DFT results

- ordered Ti0.5Hf0.5PtSe4 (space group P2/m, #10): HSE06+D3(BJ) theoretical band gap 0.40 eV
- La6Al7 (space group R-3m), (10-11) surface, 14.9 Å film: r2SCAN theoretical band gap 0.00 eV
- ordered AlAs0.125P0.375Sb0.5 (space group C2, #5): r2SCAN theoretical band gap 1.49 eV
- BaIrGa2 (space group R-3m), (11-20) surface, 6.4 Å film: HSE12 theoretical band gap 0.00 eV
- Ga2Mn3Zn2(100) surface (space group C2/m, #12), 9.0 Å film: PBEsol theoretical band gap 0.00 eV
- ClLiO2 (space group P42/ncm, #138), isolated sheet, 2 layers: HSE06+D3 theoretical band gap 4.62 eV
- Co3VZr2(10-10) surface (space group P63/mmc, #194), 8.7 Å film: HSEsol theoretical band gap 0.00 eV
- AlPd5Zn4 (space group P4/mmm, #123): HISS theoretical band gap 0.00 eV
- NbNi2(10-10) surface (space group P63/mmc, #194), 4.1 Å film: HSE03 theoretical band gap 0.00 eV
- Cu3Si(111) surface (space group Pm-3m, #221), 10.4 Å film: HSE03 theoretical band gap 0.00 eV
- GeS (space group P63mc, #186), isolated sheet, 3 layers: r2SCAN+rVV10 theoretical band gap 1.09 eV; vs expt.: GeS (Pnma): band gap 1.6 eV (nanostructure, 60 layers, absorption edge)
- ordered Hf0.5Zr0.5S0.5Se1.5 (space group Cm, #8), isolated sheet, 3 layers: HISS theoretical band gap 1.56 eV
- Ga2PdSc4Zn(11-20) surface (space group R-3m, #166), 11.7 Å film: HSE06 theoretical band gap 0.00 eV
- ordered Sr1.5Ca0.5Zn(110) surface (space group P4mm, #99), 8.1 Å film: HSE06 theoretical band gap 0.00 eV
- AlMo(110) surface (space group Fd-3m, #227), 4.4 Å film: HSE06 theoretical band gap 0.00 eV
- GeSi5Ta3, (001)-oriented film, about 13 Å thick ({0001} on the underlying hexagonal axes): PBEsol theoretical band gap 0.00 eV